DFT results

[r²SCAN] maricite NaMnPO4 [No. 62], element: Na: binding energy averaged over all Na atoms in the crystal = 3.00 eV per atom, average open-circuit voltage (OCV) for full sodium removal = 3.00 V, volume expansion on Na insertion, relative to the empty host = 20.1 %, energy above competing phases after complete Na removal = 14 meV/atom, cathode specific energy vs. Na metal = 465 Wh/kg
[r2SCAN+rVV10] rhombohedral In1 P2 Se6 Tl1 [No. 148]: crystal density = 5.09 g/cm3, ΔE vs. competing phases = 43 meV/atom, E_coh = 3.16 eV per atom
[r²SCAN] orthorhombic Hf1 P1 V1 [No. 62]: K0 = 195 GPa
[r2SCAN+D4] 1T-HfS2: crystal density = 5.90 g/cm3, ΔE vs. competing phases = -90 meV/atom; vs experiment: density = 6 g/cm³ (hexagonal)
[r²SCAN] trigonal Al1 H1 Pb1 Sr1 [No. 156]: atomic volume = 23.1 Å³ per atom
[HSE] GaAsO3 [P-1]: theoretical minimum direct band gap = 5.22 eV
[r²SCAN] olivine CoPO4: crystal density = 3.91 g/cm3, E_coh = 5.12 eV per atom
[r²SCAN] orthorhombic Fe1 Ge2 Se5 [No. 20]: magnetic moment = 0.00 Bohr magnetons per atom
[HSE] monoclinic Cu1 Fe1 O6 Sm2 [No. 14] (remark: 4f levels left out): theoretical minimum direct band gap = 1.93 eV
[HSE] orthorhombic Ca1 S4 Ta2 [No. 58]: theoretical bandgap = 0.85 eV
[r2SCAN+U] alpha-FeO(OH): maximum local moment m_max = 3.92 μB, volume magnetization μ0M = 0.00 T, magnetic energy difference ΔE = E_other − EFM (lowest-energy other order) = -160 meV per magnetic atom; vs experiment: ordered moment = 4 μB (α (goethite), for Fe), saturation magnetisation = 0.0025 T (α, goethite, 298 K, approximate, weak ferromagnetism of antiferromagnet)
[r2SCAN+rVV10] Cs4Nb2O7 [P-3m1]: enthalpy of formation = -2.49 eV per atom
[r2SCAN0] stishovite (SiO2) [P42/mnm]: atomic volume = 7.6 Å³ per atom; vs experiment: volume = 7.75 Å³/atom (diffraction)
[r²SCAN] rhombohedral O4 S1 Y2 Zr1 [No. 166]: K0 = 156 GPa
[DD-r2SCANH] NaBeP [Pnma]: difference between the lowest direct and fundamental band gaps (E_dir − Eg) in DD-r2SCANH = 0.18 eV
[r²SCAN] hexagonal Gd1 Hg3 Tl2 [No. 182]: magnetic moment = 0.00 Bohr magnetons per atom